DFT results

formula; space group; case; expt.; theory; remark; calculated electronic band gap [eV]
P-phase NaNbO3; Pbcm; -; band gap 3.48 eV; r2SCAN meta-GGA; -; 2.90
Li₂ZnSnSe₄; #7; on the r2SCAN structure; band gap 2.0 eV (monoclinic); r2SCAN's gap plus its shift to 300 K, by r2SCAN's harmonic phonons, and in part a learned potential's expansion of a structure that it relaxed and DFT didn't; -; 1.75
indium trihydroxide; #148; -; In(OH)3 (Im-3): band gap 5.17 eV; HSE06 hybrid DFT; -; 4.65
caustic potash; #14; -; -; B3LYP; -; 5.63
Na₆Si₃OS₈; #14; -; Na6Si3OS8 (monoclinic): band gap 3.57 eV; r2SCAN0; -; 5.68
nickel tungsten oxide; #13; -; optical gap 3.0 eV (from a Tauc plot that assumes an indirect gap, at room temperature, by optical absorption, on a platelet of compacted powder); r2SCAN meta-GGA; -; 2.19
ThSi2-type barium digermanide; -; -; BaGe2 (orthorhombic, Pnma): band gap 1.0 eV; HSE06 hybrid DFT; -; 0.00
α-strontium metatantalate; -; -; band gap 4.4 eV (orthorhombic); PBE+D3; -; 3.40
chalcanthite (CuSO₄·5H₂O); -; on the r2SCAN+rVV10 structure; -; CAM-B3LYP; -; 7.95
erbium trichloride; #12; -; -; PBE0; 4f levels left out; 7.42
Cd2SnO4; Pbam; on the r2SCAN structure; -; G0W0 from r2SCAN; -; 2.15
rhombohedral BiI3; R-3; on the r2SCAN+rVV10 structure; band gap 1.69 eV (optical absorption); r2SCANh; -; 3.21
hexagonal yttrium monoaluminate; -; -; -; optB86b-vdW; -; 3.69
rock-salt vanadium(II) oxide; -; on the r2SCAN+U structure; -; HSE06 hybrid DFT; -; 3.17
CsVO3; Pbcm; -; band gap 3.1 eV (powder, 295 K, diffuse reflectance); r2SCAN0; -; 5.93
K3SmGa3B12S12I; P6322; on the r2SCAN structure; optical gap 2.35 eV (diffuse reflectance); DD-RSH-CAM; 4f levels left out; 4.36